Calculated properties

[r2SCAN+U] Co₂Si(P₂O₇)₂ [No. 15]: formation energy = -2.36 eV/atom
[DFT (r2SCAN)] Lu4HfN5 [I4/mmm]: formation energy = -2.05 eV/atom
[DFT (r2SCAN)] AlSiSe [No. 166]: formation energy = -0.59 eV/atom
[r2SCAN+rVV10] K2Ga4O7 [P21/c]: formation energy = -2.05 eV/atom
[hybrid DFT (HSE06)] La₁₇Sc₆MoO₃₆ [No. 1]: formation energy = -3.47 eV/atom
[DFT (r2SCAN)] DyBeGe [No. 187]: formation energy = -0.76 eV/atom
[r2SCAN+rVV10] Pb₂CdBr₆ [No. 162]: formation energy = -1.01 eV/atom
[hybrid DFT (HSE06)] Rb₂TeO₃ (rubidium tellurite) [No. 147]: formation energy = -1.47 eV/atom
[DFT (r2SCAN)] Ca3V2O8 [R-3m]: formation energy = -3.04 eV/atom [measured: Ca3V2O8 (R3c): formation enthalpy -3782.5 kJ/mol (298 K)]
[DFT-PBEsol] V5Sn [Cmmm]: formation energy = -0.04 eV/atom
[DFT (r2SCAN)] BaAgInSn2 [I4mm]: formation energy = -0.46 eV/atom
[DFT (r2SCAN)] ScIn₂Se₄ [No. 166]: formation energy = -1.04 eV/atom
[DFT (r2SCAN)] alpha-tungsten carbide: formation energy = -0.18 eV/atom [measured: formation enthalpy -40.1 kJ/mol (at 298 K, by combustion calorimetry)]
[hybrid DFT (HSE06)] Zn₂TiO₄ (zinc orthotitanate) [No. 95]: formation energy = -2.25 eV/atom [measured: formation enthalpy -1649.8 kJ/mol (tetragonal, 298 K)]
[DFT (r2SCAN)] olivine-type calcium orthogermanate: formation energy = -2.80 eV/atom
[DFT (r2SCAN)] Nb2Se3 [P21/m]: formation energy = -1.00 eV/atom
[DFT (r2SCAN)] Y₂₄Al₇OsO₄₈ [No. 8]: formation energy = -3.63 eV/atom
[DFT (r2SCAN)] Zr₂AlN [No. 194]: formation energy = -1.20 eV/atom
[r2SCAN+rVV10] ZnRuO₄ [No. 65]: formation energy = -1.14 eV/atom
[r2SCANh] orthorhombic holmium chromite: formation energy = -3.30 eV/atom
[DFT (r2SCAN)] Ho2Ta3Ge4 [P21/c]: formation energy = -0.72 eV/atom
[hybrid DFT (HSE06)] Ba₃ZnO₄ [No. 62]: formation energy = -2.25 eV/atom
[DFT-PBEsol] Sc2In4O9 [P-3c1]: formation energy = -2.27 eV/atom
[r2SCANh] Mg₁₅ZnS₁₆ [No. 229]: formation energy = -1.64 eV/atom
[DFT (r2SCAN)] Ba₃Sc₂O₆ [No. 139]: formation energy = -3.33 eV/atom
[DFT (r2SCAN)] Co₂AlO₄ [No. 74]: formation energy = -2.05 eV/atom
[vdW-DF3-opt2] Ga2Te3 [Cc]: formation energy = -0.28 eV/atom [measured: Ga2Te3 (F-43m): formation enthalpy -193 kJ/mol (298 K, calorimetry)]
[hybrid DFT (HSE06)] Ba2ZrSnO6 [Fm-3m]: formation energy = -2.86 eV/atom
[DFT (r2SCAN)] Ca₇MgTa₃₂O₈₈ [No. 149], spin polarization neglected: formation energy = -3.20 eV/atom
[DFT (r2SCAN)] ScWB3 [Cmcm]: formation energy = -0.73 eV/atom
[DFT (r2SCAN)] Mn₃Ga₂Al₂ [No. 139]: formation energy = -0.20 eV/atom
[DFT (r2SCAN)] Sc₃Pt₄Al₇ [No. 12]: formation energy = -1.03 eV/atom